Calculated properties

Task: estimate the LDA result for Y₄InCu₃ (Im3̄m).
Answer: atomic volume 21.0 Å^3/atom

Task: estimate the PET-OMAD-S (machine-learned potential) result for h-ScN.
Answer: atomic volume 13.1 Å^3/atom
Experiment gives ScN (Fm-3m) a volume of 11.46 Å³/atom (diffraction).

Q: What does PBEsol give for Sc₂S₃ (C2/m)?
A: The atomic volume is 20.5 Å^3/atom.

Task: estimate the SevenNet-0 (machine-learned potential) result for ordered Zn₀.₇₅Cd₀.₂₅SeO₃ (P1̄).
Answer: atomic volume 12.6 Å^3/atom

Task: estimate the PET-MAD-S 1.6+D3(BJ) (machine-learned potential) result for beta-InSe (P6₃/mmc).
Answer: atomic volume 29.4 Å^3/atom

Task: estimate the PBEsol result for HfGeO₄ (Cmmm).
Answer: atomic volume 11.0 Å^3/atom
As measured, HfGeO4 (I41/a) has a volume of 10.34 Å³/atom (diffraction).

Task: estimate the r2SCAN result for IrRh₂Co₃ (P1).
Answer: atomic volume 12.7 Å^3/atom

Q: What does GFN1-xTB (tight binding) give for spinel ZnGa₂O₄?
A: The atomic volume is 11.7 Å^3/atom.

Task: estimate the PBE+D3(BJ) result for Bi₃SbSeS₂Te₃ (Cm).
Answer: atomic volume 29.8 Å^3/atom

Task: estimate the PBE result for NaNdS2 (R-3m).
Answer: atomic volume 24.5 Å^3/atom

Q: What does MACE-MPA-0 (machine-learned potential) give for ordered Sc₂In₀.₅Ga₀.₅ (P6̄m2)?
A: The atomic volume is 22.1 Å^3/atom.

Task: estimate the MACE-MPA-0 (machine-learned potential) result for CuBiOTe (P4/nmm).
Answer: atomic volume 20.0 Å^3/atom